Calculated properties

Formula & Space group & Functional & Result & experiment \\
\hline
manganese(II) metasilicate & #14 & optB88-vdW, Reuss's bound, as under hydrostatic pressure & K$_{0}$ 72 GPa & bulk modulus = 102 GPa (clinopyroxene P21/c) \\
KOs$_{2}$O$_{6}$ & #227 & RPBE & cell volume per atom 15.0 Å3/atom & volume = 14.25 Å³/atom (diffraction) \\